Simulation summary

[PET-OMat-S (machine-learned potential)] Cd2PbGeAs4 (I-4, #82): average volume per atom = 28.8 Å³ per atom
[DFT (PBE)] Y2Pt2AsSb (R3m): lowest Γ-point phonon frequency excluding acoustic modes (imaginary reported as negative) = 53.95 cm⁻¹
[MACE-MPA-0 (machine-learned potential)] Pb2SnSe3 (Pmmm, #47), at p = 1.5 GPa: average volume per atom = 25.4 Å³ per atom
[DFT (r2SCAN)] Nb3AsP2 (C2, #5), ε_biax = +0.8% in the (100) plane: calculated energy gap = 0.00 eV
[DFT (PBE)] ZrTi3Si4 (Pm, #6), ε_biax = -1.2% in the (100) plane: calculated energy gap = 0.00 eV
[DFT (PBEsol)] InAlP2 (R3m), at 8 GPa: calculated minimum direct band gap = 2.020 eV; vs lab value: Al0.5In0.5P (alloy, F-43m): smallest direct gap 2.61 eV (film, 6e+17 carriers per cm³, p-type cladding layer in laser structure, photoreflectance)
[DFT (PBE)] RhCoAl2 (P4/mmm), +1.5% uniaxial strain along [100], other dimensions held: mean density of states in a window of roughly ±0.2 eV centred on E_F = 0.397 states/eV per atom, mean Fermi velocity ⟨v_F⟩ = 3.644 10⁵ m/s, energy difference ΔE with respect to the unstrained lattice = 2.751 meV per atom, uniaxial tensile stress (negative in compression) = 4.764 GPa
[DFT (PBE)] MgTe3 (P-42_1m, #113) (remark: without LO-TO splitting): ω_max(Γ) = 229 cm⁻¹
[DFT (PBE)] Ca2Cu6P5 (I4/mmm), -1% biaxial strain in the (001) plane (remark: doubtful): ε_zz (z normal to the (001) plane) = 0.917 %
[PET-OMAD-S (machine-learned potential)] AlVC2 (P3m1), +2% biaxial strain in the (0001) plane: energy difference ΔE with respect to the unstrained lattice = 11.56 meV per atom, mean in-plane stress σ_∥ (positive = tensile) = 8.547 GPa
[DFT (PBEsol)] Cs4InNbBr12 (R-3m, #166), +0.8% uniaxial deformation along [11-20]: harmonic mean of the directional hole effective masses = 2.228 m_0
[DFT (PBEsol)] ScInN2 (P4/mmm), -2% uniaxial strain along [110]: energy difference ΔE with respect to the unstrained lattice = 4.395 meV per atom, uniaxial tensile stress (negative in compression) = -6.020 GPa
[EAM (force field)] hcp elemental magnesium (P6_3/mmc, #194), ε_biax = -2% in the (0001) plane: energy difference ΔE with respect to the unstrained lattice = 4.877 meV per atom, mean in-plane stress σ_∥ (positive = tensile) = -1.693 GPa
[rigid-ion Morse (force field)] Ge2SnSiO8 (Immm, #71), ε_biax = -2.4% in the (010) plane: energy difference ΔE with respect to the unstrained lattice = 20.95 meV per atom, mean in-plane stress σ_∥ (positive = tensile) = -14.86 GPa
[DFT (LDA)] CoPdGe (P4/nmm, #129): magnetic moment = 0.13 μB per atom
[DFT (PBE)] TiNiCuAl (P4mm): lowest Γ-point phonon frequency excluding acoustic modes (imaginary reported as negative) = 145.1 cm⁻¹
[DFT (PBE)] TaSiC2 (P3m1, #156), ε_biax = -1% in the (10-10) plane: mean density of states in a window of roughly ±0.4 eV centred on E_F = 0.314 states/eV per atom, energy difference ΔE with respect to the unstrained lattice = 3.708 meV per atom, mean in-plane stress σ_∥ (positive = tensile) = -4.386 GPa
[PET-MAD-S 1.6 (machine-learned potential)] In2GaP3 (I-4m2, #119), ε_biax = -1% in the (110) plane (remark: without LO-TO splitting): ω_max(Γ) = 347 cm⁻¹
[EAM (force field)] CoPt (Pm-3m) (remark: doubtful: the cell is unstable against strain in DFT): VRH shear modulus G = 40.96 GPa, VRH Young's modulus = 116.1 GPa, elastic stiffness coefficient c11 = 245.7 GPa, elastic stiffness coefficient c12 = 226.7 GPa, elastic stiffness coefficient c44 = 95.86 GPa, ν_VRH = 0.417; vs lab value: CoPt (phase not stated): Young's modulus 196.13 GPa (tempered after quenching, partly ordered)
[DFT (PBE)] VWMo2S8 (P3m1, #156): magnetic moment = 0.07 μB per atom
[revTPSS] HfZrTi2Si4 (Pm, #6), ε_biax = +3.6% in the (001) plane: mean density of states in a window of roughly ±0.2 eV centred on E_F = 0.300 states/eV per atom
[PET-OMAD-S (machine-learned potential)] zinc-blende ZnS, +1.6% uniaxial deformation along [001] (remark: without LO-TO splitting): ω_max(Γ) = 278 cm⁻¹; vs lab value: unstrained ZnS (F-43m): highest zone-centre phonon 277 cm⁻¹ (Raman scattering at room temperature)
[DFT (PBEsol)] TaNbMoP3 (R3, #146), ε_biax = +0.8% in the (10-10) plane: lattice constant c = 9.874 angstrom, mass per unit volume = 8.434 g/cc, average nearest-neighbour interatomic distance = 2.494 angstrom, shortest center-to-vertex distance in the Ta coordination polyhedron = 2.499 angstrom, d_max from Ta to its first coordination shell = 2.513 angstrom, ε_zz (z normal to the (10-10) plane) = -0.692 %
[DFT (PBEsol)] iron monoboride (Pnma, #62), ε_biax = -1.5% in the (001) plane: unit cell dimension a = 5.235 angstrom, b-axis lattice constant = 2.897 angstrom, lattice constant c = 4.009 angstrom, mass per unit volume = 7.282 g/cc, average nearest-neighbour interatomic distance = 1.936 angstrom, shortest center-to-vertex distance in the B coordination polyhedron = 1.781 angstrom; vs lab value: FeB (Pnma): a = 5.505 Å (powder XRD, on the paper's own axes); unstrained FeB (orthorhombic, Pnma): density 6.73 g/cm³ (theoretical density)